DFT results

Sr2Pt3LiAs4 (P-4m2), on the lattice of Sr2Pt3LiSb4
functional: DFT-PBEsol
remark: doubtful
density of states within about 0.2 eV of the Fermi level: 0.353 states/eV per atom

NiSi (C2/c)
functional: LAK
density of states within about 0.4 eV of the Fermi level: 0.332 states/eV per atom

CoPtCu3Al3 (P4mm)
functional: PBEsol+SOC
net moment: 0.07 μB per atom

MgZn7S4Se4 (P3m1)
functional: PET-OMat-S (machine-learned potential)
lowest optical phonon at the zone centre (negative if imaginary): 25.62 cm⁻¹

MgCdSi2As4 (I-4)
functional: M11-L
hole mass (harmonic mean over directions): 0.314 m_e

ZrTaGa4 (P6/mmm), on the lattice of ZrScGa4
functional: DFT-HSE06
density of states within about 0.2 eV of the Fermi level: 0.509 states/eV per atom

MgNb2O6 (P-31m), lattice fixed to that of MgV2O6
functional: DFT-HSE06
calculated band gap: 4.65 eV
observed: unstrained MgNb2O6 (Pbcn): optical gap 4.2 eV (single crystal, 15 K, optical absorption edge)

WInO4 (Cmmm), ε_[010] = +2%, uniaxial
functional: AM05
density of states within about 0.2 eV of the Fermi level: 0.220 states/eV per atom

Sc3IrO6 (R-3)
functional: r²SCAN-L
remark: doubtful: it includes the strain energy of another functional's geometry
energy of formation: -2.96 eV per atom

Ti3Si4C7 (R3m), at 4.5 GPa
functional: PET-OMat-S (machine-learned potential)
volume: 11.4 Å³ per atom

Cu2HgSnS2Te2 (Fmm2)
functional: DFT-HSE06
remark: doubtful
calculated band gap: 0.31 eV

Ca2LuSbO6 (C2/m)
functional: DFT-PBEsol
hole mass (harmonic mean over directions): 1.634 m_e
median energy of the optical transitions: 8.492 eV

Fe5B2 (Cmmm)
functional: DFT-PBEsol
lowest optical phonon at the zone centre (negative if imaginary): 162.1 cm⁻¹

Mn3Sn2 (Pnma), -1.5% isotropic strain within the (001) plane
functional: DFT-r2SCAN
calculated band gap: 0.00 eV

FeIr3 (Pm-3m)
functional: vdW-DF
density of states within about 0.2 eV of the Fermi level: 1.120 states/eV per atom
mean Fermi velocity: 3.407 10⁵ m/s
spin polarisation near the Fermi level: 31.29 %
largest spin moment on one atom: 2.988 μB

Hg3Be5S7Se (P3m1), +1.6% isotropic strain within the (10-10) plane
functional: DFT-HSE06
volume: 18.9 Å³ per atom